First-principles data

When cubic Laves phase NbCr2 is calculated with HSE06+D3, the net magnetic moment μ is 0.06 Bohr magnetons per atom.
When Ba3ThSe7 (space group Imm2) is calculated with rVV10, the theoretical VBM–CBM gap is 0.66 eV.
We ran BLYP on spinel zinc chromite and found that its spin magnetic moment of Cr is 2.37 μ_B.
When WOCl4 (space group I4) is calculated with PBE0, the theoretical VBM–CBM gap is 3.77 eV.
We ran hybrid DFT (HSE06) on CsCeCdSe3 (space group Cmcm) (remark: in its own antiferromagnetic order) and found that its net magnetic moment μ is 0.00 Bohr magnetons per atom.
In experiments on LuNi2B2C (I4/mmm), the C11 is 293.9 GPa (77 K, ultrasonic phase method) and the C12 is 163.4 GPa (77 K, ultrasonic phase method). We ran r2SCAN+D3 on lutetium nickel borocarbide (space group I4/mmm) and found that its polycrystalline shear modulus G is 85.7 GPa, its effective isotropic Young modulus Y is 226 GPa, its aggregate Poisson's ratio is 0.320, its elastic tensor component C11 is 312 GPa, its elastic tensor component C12 is 180 GPa and its elastic tensor component C13 is 139 GPa.
In the lab, NaInO2 (R-3m) shows a band gap of 3.9 eV (powder). When sodium indate (space group R-3m) (geometry optimized with r2SCAN) is calculated with QSGW with the vertex, the theoretical VBM–CBM gap is 5.06 eV.
When TiCo (Pm-3m) is measured, the formation enthalpy is -82.6 kJ/mol (298 K, direct synthesis calorimetry). We ran vdW-DF2 on B2 TiCo (space group Pm-3m) and found that its formation energy per atom is -0.43 eV atom⁻¹.
When spinel mercury chromium selenide is calculated with optB88-vdW, the formation energy per atom is -0.45 eV atom⁻¹.
When α-PbAlO(BO3) is calculated with r2SCANh, the elastic tensor component C33 is 153 GPa, the elastic tensor component C44 is 94.7 GPa and the elastic tensor component C66 is 63.9 GPa.
In experiments on TiS2 (P-3m1), a = 3.408, c = 5.701 Å (CdI2 type). When 1T-titanium(IV) sulfide (space group P-3m1) is calculated with rev-vdW-DF2, the lattice constant a is 3.391 Å and the c-axis length is 5.666 Å.
Experiment gives FeTe (P63/mmc) a volume of 17.67 Å³/atom (diffraction). We ran BLYP on PbO-type iron(II) telluride (remark: it relaxed far from the starting structure) and found that its volume per atom is 58.0 Å³/atom.
As measured, Ba4Cu3Ge20 (Pm-3n) has a volume of 22.53 Å³/atom (diffraction). We ran vdW-DF-cx on type-I clathrate Ba4Cu3Ge20 and found that its volume per atom is 22.3 Å³/atom.
Experimentally, MnSe2 (Pa-3) has a volume of 22.02 Å³/atom (diffraction). We ran vdW-DF2 on pyrite-type manganese diselenide (space group Pa-3) and found that its volume per atom is 23.8 Å³/atom.
In experiments on Ga2Se3 (Cc), the band gap is 1.98 eV (β, 300 K, electrical). When beta-digallium triselenide (space group Cc) (geometry optimized with r2SCAN) is calculated with hybrid DFT (HSE06), the theoretical VBM–CBM gap is 2.11 eV.
When CsI (Pm-3m) is measured, the bulk modulus is 13 GPa (cubic, 293 K, polycrystal average from single-crystal data). When B2 cesium iodide is calculated with r2SCAN+rVV10, the bulk elastic modulus is 14 GPa.
Measurements on Mn3O4 (I41/amd) find a volume of 11.22 Å³/atom (diffraction). We ran HSE06+D3 on trimanganese tetraoxide (space group I41/amd) (remark: D3 may have made this false) and found that its volume per atom is 11.0 Å³/atom.
Experiment gives MnS2 (Pa-3) a formation enthalpy of -210 kJ/mol (298 K, thermochemical tables). When hauerite (manganese disulfide) is calculated with DFT (PBE), the formation energy per atom is -0.35 eV atom⁻¹.
Experimentally, Ti3GeC2 (P63/mmc) has a highest zone-centre phonon of 664 cm⁻¹ (highest Raman-active mode, A1g, Raman spectroscopy). We ran r2SCAN+D4 on Ti3GeC2 (space group P63/mmc) (remark: without LO-TO splitting) and found that its ω_max(Γ) is 681 1/cm.
Experimentally, TiBr2 (P-3m1) has a formation enthalpy of -96.9 kcal/mol, or -1.4 eV/atom (298 K). When titanium dibromide (space group P-3m1) is calculated with r2SCAN+D3, the formation energy per atom is -1.35 eV atom⁻¹.
When magnesium thiogallate (space group C2/c) is calculated with r2SCAN+rVV10, the ε(0) is 9.3.
Measurements on Zr (P63/mmc) find a C33 of 164.8 GPa (single crystal, ultrasonic), a C44 of 32 GPa (single crystal, ultrasonic) and a C66 of 36 GPa (hexagonal, single crystal). We ran DFT (PBE) on hcp zirconium and found that its elastic tensor component C33 is 164 GPa, its elastic tensor component C44 is 25.7 GPa and its elastic tensor component C66 is 41.3 GPa.
We ran DFT (r2SCAN) on delafossite CoPdO2 (space group R-3m) and found that its elastic tensor component C33 is 597 GPa, its elastic tensor component C44 is 60.7 GPa and its elastic tensor component C66 is 110 GPa.
Measurements on Fe2BP3O12 (P63/m) find a volume of 11.49 Å³/atom (293 K, diffraction). We ran B3LYP on Fe2BP3O12 (space group P63/m) and found that its volume per atom is 12.0 Å³/atom.
Measurements on BaMn2As2 (I4/mmm) find an ordered moment of 3.88 μB (tetragonal ThCr2Si2-type, for Mn, 10 K, neutron powder diffraction). We ran optB86b-vdW on barium manganese arsenide (space group I4/mmm) and found that its spin magnetic moment of Mn is 3.28 μ_B.
Experiment gives ZnGeP2 (I-42d) a static permittivity of 11.48 (chalcopyrite). When chalcopyrite ZGP (space group I-42d) is calculated with BLYP, the ε(0) is 15.4.
We ran MS2 on CASN (space group Cc) and found that its lattice constant a is 9.841 Å, its unit-cell parameter b is 5.647 Å, its c-axis length is 5.032 Å and its ∠(a, c) is 90.14 °.
In experiments on ZnS2 (Pa-3), a = 5.954 Å (pyrite, synthesized under high pressure). We ran DFT (LDA) on zinc disulfide (space group Pa-3) and found that its lattice constant a is 5.828 Å.
Experiment gives CaTiSiO5 (C2/c) a volume of 11.49 Å³/atom (diffraction). We ran PBE+D3 on titanite (calcium titanium silicate) (space group C2/c) and found that its volume per atom is 11.6 Å³/atom.
As measured, Ru2TiSi (Fm-3m) has a = 5.96 Å (L2_1, powder, XRD Rietveld refinement). We ran revPBE on full-Heusler Ru2TiSi and found that its lattice constant a is 6.020 Å.
When ScAl (Pm-3m) is measured, a = 3.45 Å (CsCl type, 298 K). We ran rev-vdW-DF2 on CsCl-type ScAl and found that its lattice constant a is 3.361 Å.
When WAl4 (space group Cm) is calculated with OFR2, the net magnetic moment μ is 0.00 Bohr magnetons per atom.